First-principles data

When K5NiGe2O8 (No. 9) is calculated with r2SCAN+U, the computed band gap is 2.00 eV.
We ran r2SCAN+U on Li3Ni4O8 (No. 12) and found that its volume is 8.8 Å³/atom.
As measured, CsScCl3 (P63/mmc) has a volume of 28.28 Å³/atom (diffraction). When CsScCl3 (No. 194) is calculated with DFT (r2SCAN), the volume is 29.2 Å³/atom.
When NaCd2Sb5O14 (No. 5) is calculated with DFT (r2SCAN), the volume is 12.6 Å³/atom.
We ran hybrid DFT (HSE06) on Rb2SrGe4 (No. 160) and found that its computed band gap is 1.51 eV.
When RbAgO (No. 139) is calculated with DFT (r2SCAN), the net magnetic moment is 0.00 μB/atom.
When Cu2ZnTiS4 (No. 82) is calculated with DFT (r2SCAN), the formation energy is -0.82 eV/atom.
We ran DFT (r2SCAN) on Nb2FeSi2 (No. 127) and found that its density is 6.72 g/cm³, its energy above competing phases is 68 meV/atom, its cohesive energy is 5.90 eV/atom and its states at Fermi level is 0.43 per eV per atom.
When Tb6OsPt (I222) is calculated with DFT (r2SCAN), the density is 10.54 g/cm³, the energy above competing phases is 50 meV/atom and the states at Fermi level is 0.48 per eV per atom.
When TlFe3O6 (No. 149) is calculated with r2SCAN+U, the formation energy is -1.25 eV/atom.
We ran DFT (r2SCAN) on CsLaHf2O6 (No. 65) and found that its volume is 14.3 Å³/atom.
We ran hybrid DFT (HSE06) on calcium chloride iodide (No. 166) and found that its computed band gap is 5.10 eV.
When Li5Sr8In3 (No. 221) is calculated with DFT (r2SCAN), the density is 3.16 g/cm³, the energy above competing phases is 19 meV/atom, the cohesive energy is 2.08 eV/atom and the states at Fermi level is 0.70 per eV per atom.
When ZrIBr (No. 62) is calculated with r2SCAN+rVV10, the volume is 29.4 Å³/atom.
We ran DFT (r2SCAN) on ScTiNi2 (No. 225) and found that its net magnetic moment is 0.00 μB/atom.
When Th4IrAs3 (No. 129) is calculated with DFT (r2SCAN), the formation energy is -1.42 eV/atom.
In experiments on MnO(OH) (manganite, P21/c), the density is 4.4 g/cm³. When MnO(OH) (Pmn21) is calculated with r2SCAN+U+rVV10, the density is 4.35 g/cm³ and the energy above competing phases is -26 meV/atom.
We ran r2SCAN+U on KCoF4 (Cmcm) and found that its formation energy is -2.53 eV/atom.
We ran DFT (r2SCAN) on MnPd2O3 (No. 40) and found that its formation energy is -1.02 eV/atom.
We ran r2SCAN+U+rVV10 on Tl3CrBrCl4 (No. 127) and found that its largest atomic moment is 3.38 μB, its magnetisation is 0.00 T and its lead of parallel spins over the best other order is -4 meV per magnetic atom.
We ran DFT (r2SCAN) on KLi2Fe6Ge4 (No. 191) and found that its formation energy is 0.19 eV/atom.
In experiments on BiCdS2Br (C2/m), the volume is 24.94 Å³/atom (293 K, diffraction). When BiCdS2Br (No. 12) is calculated with DFT (r2SCAN), the volume is 25.4 Å³/atom.
When sodium bifluoride (No. 140) is calculated with AFQMC on cohesion (with the RPA's size correction), the cohesive energy by AFQMC is 3.66 eV per atom and the share of the cohesive energy that comes from correlation is 30 %.
We ran DFT-PBE on HfIrSi (No. 62) and found that its formation energy is -1.08 eV/atom.
When IrZn2 (No. 71) is calculated with the learned potential PET-MAD, at its own relaxed structure and not DFT's, the volume in a learned potential, at its own relaxed structure is 13.94 Å³ per atom, the formation energy in a learned potential, at its own relaxed structures is -0.106 eV per atom and the energy above rivals in a learned potential, at its own relaxed structures is 221 meV per atom.
When TaIrB2 (No. 62) is calculated with DFT-PBE, the shear modulus is 149.8 GPa and the Young's modulus is 384 GPa.
When LiHfIrSn (F-43m) is calculated with DFT-PBE, the density is 12.21 g/cm³ and the cohesive energy is 5.36 eV/atom.
We ran diffusion Monte Carlo on cohesion (with LDA's fixed nodes) on Li2SrCaN2 (No. 115) and found that its cohesive energy by diffusion Monte Carlo is 3.37 eV per atom.
We ran r2SCAN+U on MgAlCrO4 (No. 91) and found that its computed least direct gap is 3.87 eV.
We ran DFT (r2SCAN) on Fe4Co5Ge3 (No. 156) and found that its largest atomic moment is 3.05 μB, its magnetisation is 1.44 T, its size of the spin polarisation at Fermi level is 86 % and its lead of parallel spins over the best other order is 55 meV per magnetic atom.
We ran DFT (r2SCAN) on AgAuP3 (No. 12) and found that its density is 6.76 g/cm³, its energy above competing phases is 0 meV/atom and its cohesive energy is 3.40 eV/atom.
When RhPd8Pb (No. 83) is calculated with DFT-PBE, the net magnetic moment is 0.00 μB/atom.